With r2SCAN meta-GGA, we obtain for Cd₂Li [I4/mmm, No. 139] a volume of 18.9 Å³ per atom.

With r²SCAN+U, we obtain for MnOF2 [C2/c] a volume of 11.1 Å³ per atom.

As measured, TaO5P (P21/c) has a volume of 14.08 Å³/atom (diffraction). Calculations on TaO₅P [P4/nmm, No. 129] with DFT (PBE) yield a volume of 12.3 Å³ per atom.

As measured, CdS (P63mc) has a volume of 25.12 Å³/atom (diffraction). With r²SCANh, we obtain for wurtzite CdS [P6₃mc, No. 186] a volume of 25.3 Å³ per atom.

Calculations on VMn₂F₆ [P3̄1m, No. 162] with DFT (PBE) yield a volume of 12.8 Å³ per atom.

With r2SCAN meta-GGA, we obtain for AlFeSc₂Si [C2/m, No. 12] a volume of 17.6 Å³ per atom.

With DFT (PBE), we obtain for SnBaAs₂ [I4̄2d, No. 122] a volume of 32.5 Å³ per atom.

Calculations on VTiClF₅ [P1, No. 1] with r²SCAN+U yield a volume of 14.1 Å³ per atom.

Calculations on RhUSi [Pnma, No. 62] with r2SCAN meta-GGA yield a volume of 18.1 Å³ per atom.

With r2SCAN meta-GGA, we obtain for AlGaAu₂Ca [P4/nmm, No. 129] a volume of 20.1 Å³ per atom.

Calculations on Mn₂PN₃ [P1, No. 1] with r²SCAN+rVV10 yield a volume of 11.3 Å³ per atom.

In the lab, Nb3Ga (Pm-3n) shows a volume of 17.21 Å³/atom (diffraction). Calculations on A15 Nb3Ga [Pm-3n] with DFT (PBE) yield a volume of 17.4 Å³ per atom.

Calculations on SnInNa [F4̄3m, No. 216] with r2SCAN meta-GGA yield a volume of 28.4 Å³ per atom.

With r2SCAN meta-GGA, we obtain for cubic BiLi₃ a volume of 18.8 Å³ per atom.

Calculations on Hf₆Lu₂O₁₅ [P1, No. 1] with r²SCANh yield a volume of 11.6 Å³ per atom.

With DFT (PBEsol), we obtain for Al₅Au₃La₂ [Ibam, No. 72] a volume of 20.3 Å³ per atom.